First-principles data

Crystal & Symmetry & Method & Remark & Formation energy per atom [eV/atom] & experiment \\
\hline
K2Au4AsP & P1 & vdW-DF-cx & doubtful: it includes the strain energy of another functional's geometry & -0.09 & - \\
Ga5Al2Sb7 & I-4m2, #119 & HSE06 hybrid DFT & - & -0.26 & - \\
Ga6P2AsSb3 & P3m1, #156 & r2SCAN meta-GGA & - & -0.28 & - \\
InGa5AsSb5 & P3m1, #156 & WC & doubtful: it includes the strain energy of another functional's geometry & -0.14 & - \\
Cu2Ag & P63/mmc, #194 & optB86b-vdW & doubtful: it includes the strain energy of another functional's geometry & 0.18 & - \\
Sc2FeGa4Ge2 & I4/mmm, #139 & vdW-DF2 & doubtful: it includes the strain energy of another functional's geometry & -0.18 & - \\
ordered AlP0.4As0.4Sb0.2 & R3m, #160 & rSCAN & doubtful: it includes the strain energy of another functional's geometry & -0.57 & - \\
Cr5Ge3C & P63/mcm & PET-OMat-S (machine-learned potential) & - & -0.02 & - \\
Hg5Se4Te & P3m1 & r2SCAN meta-GGA & doubtful: it includes the strain energy of another functional's geometry & -0.21 & - \\
Al2B5N4P3 & Imm2 & DFT (PBEsol) & - & -0.41 & - \\
Au2CuIn4 & R-3m, #166 & r2SCAN+rVV10 & - & -0.20 & - \\
BiTe (bismuth monotelluride) & Fm-3m, #225 & RPA@r2SCAN & - & -0.02 & BiTe (P-3m1): formation enthalpy -34 kJ/mol (298 K, EMF of concentration cells) \\
Mg2InSbO6 & R3, #146 & revTPSS & doubtful: it includes the strain energy of another functional's geometry & -2.08 & - \\
MgHg3STe3 & R3m & SevenNet-0 (machine-learned potential) & - & -0.33 & - \\
Sr2BiI & R-3m & HSE06 hybrid DFT & - & -1.42 & - \\
SrPtGa & P213, #198 & DFT (PBEsol) & - & -0.79 & - \\